Crystal  Symmetry  Case  Functional  Remark  Result  measured
Rb4TiPtBr12  P-3m1  +1.6% biaxial strain in the (0001) plane, other dimensions held  DFT-PBEsol  -  average nearest-neighbor distance 2.725 Å; smallest first-neighbour distance of bromine 2.475 Å; distance from Br to its farthest first-shell neighbor 2.506 Å  -
Ag3Pt  Pm-3m  biaxial ε∥ = +2.25%, (001) plane  PW91  doubtful  mean density of states in a window of roughly ±0.2 eV centred on EF 0.268 states/eV per atom  -
N8Nb4Ta3Zr  P3m1  -  DFT-PBE  -  length of lattice vector a 2.998 Å; lattice constant c 22.36 Å; D_calc 10.66 g/cm3; average nearest-neighbor distance 2.212 Å; smallest first-neighbour distance of niobium 2.182 Å; distance from Nb to its farthest first-shell neighbor 2.237 Å  -
Ba3S6W  Fm-3m  -  HSE06@PBE  -  computed minimum direct band gap 1.053 eV  -
Fe6Ge4Li  R-3m  -  DFT-PBEsol  doubtful: the average over energy may be far from the value at the Fermi level itself, and can even change the other way  mean density of states in a window of roughly ±0.4 eV centred on EF 0.756 states/eV per atom; spin polarisation near the Fermi level -51.03 %  -
AgBi2  P6/mmm  -  PBE+D3  -  mean density of states in a window of roughly ±0.2 eV centred on EF 0.442 states/eV per atom; average vF 9.315 10⁵ m/s  -
O6Os2Rb β-pyrochlore  -  -  DFT-PBEsol  -  length of lattice vector a 10.15 Å; D_calc 7.146 g/cm3; average nearest-neighbor distance 2.049 Å  a = 10.114 Å (beta-pyrochlore, 300 K, structural refinement)
BiBrInP  -  free-standing 2D crystal, biaxial strain ε∥ = +1%  MACE-MPA-0 (machine-learned potential)  -  lowest zone-center optical phonon frequency (negative if imaginary) 47.58 cm^-1  -
Na2Se4W  Fd-3m  -  DFT-PBE  -  enthalpy of formation -0.61 eV/atom  -
Ru2Si  Pnma  biaxial ε∥ = +1%, (100) plane  PET-OMat-S (machine-learned potential)  -  E(ε) − E(0) 3.286 meV per atom; mean biaxial stress (tension positive) 3.990 GPa  -
AlCoCuTa  P4mm  -  PET-OMat-S (machine-learned potential)  -  G_VRH 73.69 GPa; polycrystalline Young's modulus (Hill) 192.6 GPa; elastic constant C11 233.3 GPa; elastic constant C12 120.3 GPa; elastic constant C13 143.6 GPa; elastic constant C33 215.9 GPa  -
B2LaS6Sc  R-3  -  PET-OMat-S+D3(BJ) (machine-learned potential)  -  incompressibility 67 GPa  -
Cd4Se3Te  P3m1  +3% axial strain in the [0001] direction  DFT-PBEsol  -  lowest zone-center optical phonon frequency (negative if imaginary) 25.40 cm^-1  -
LaMn2NaO6  P4/mmm  +1.6% strain along the [110] axis, no transverse cell relaxation  DFT-PBEsol  not the ground state; doubtful  mean density of states in a window of roughly ±0.2 eV centred on EF 0.182 states/eV per atom; spin polarisation near the Fermi level 99.42 %  -
pseudobrookite-type MgO5Ti2  -  biaxial ε∥ = +2%, (100) plane  DFT-PBEsol  -  E(ε) − E(0) 6.808 meV per atom; mean biaxial stress (tension positive) 4.768 GPa  -
AlBN2  P-3m1  at 1.5 GPa  PBEsol+D3  -  electron effective mass m* 0.70 m_e  -
AlBi2Ga  P-4m2  +2% strain along the [001] axis, no transverse cell relaxation  DFT (LDA)  -  lowest zone-center optical phonon frequency (negative if imaginary) 38.29 cm^-1  -
Ga2TeSe  P-6m2  -  HSE06@PBE  -  computed energy gap 0.75 eV  GaTe0.5Se0.5 (alloy, monoclinic, C2/m): band gap = 1.8 eV (nanostructure, photoluminescence)
Co2GaLiO4  C2/m  at a pressure of 16 GPa  DFT-PBEsol  -  volume 8.0 A^3/atom  -
Pt2GeSi  P21/m  -  MACE-MPA-0 (machine-learned potential)  -  incompressibility 171 GPa  -
ReMoO6  P4/mbm  -  DFT-r2SCAN  -  volume 13.3 A^3/atom  -
face-centered cubic Pd  -  -  DFT-PBE  -  elastic constant C44 69.38 GPa  C44 = 71.7 GPa (single crystal)
Au6PdPt  P4/mmm  biaxial ε∥ = +1.2%, (001) plane  DFT-PBE  -  volume 17.3 A^3/atom  -
elpasolite Cl6Cs2LaNa  -  -  DFT-PBE  -  volume 34.7 A^3/atom  -
Cl2I2MnNi  Cm  +2.4% axial strain in the [001] direction  rev-vdW-DF2  -  distance from Mn to its farthest first-shell neighbor 2.529 Å; average Poisson strain -0.621 %  -
CrO3Y  R3c  -  DFT-PBE  -  volume 11.3 A^3/atom  -
GeSi3Sn2  Imm2  -  DFT-PBEsol  doubtful: the gap is so narrow that the bands may be crossed or inverted  computed minimum direct band gap 0.159 eV  -
rhombohedral perovskite AlBiO3  -  biaxially strained by -2.25% in the (0001) plane, cell otherwise fixed  DFT-r2SCAN  -  computed energy gap 3.34 eV  -
PtHgIn  P3m1  P3m1 order with 67% unlike pairs  PET-MAD-S 1.6 (machine-learned potential)  -  volume 22.3 A^3/atom  -
Mg5O6Zn  Cmmm  at a pressure of 5 GPa  DFT-PBEsol  -  distance from Zn to its farthest first-shell neighbor 2.122 Å; volume change -2.812 %  -
GeSb2Se2Te2  I-4m2  -  DFT-HSE06  -  computed energy gap 0.00 eV  -
HfO4Ta  R-3m  -  TPSS  doubtful: it includes the strain energy of another functional's geometry  enthalpy of formation -2.93 eV/atom  -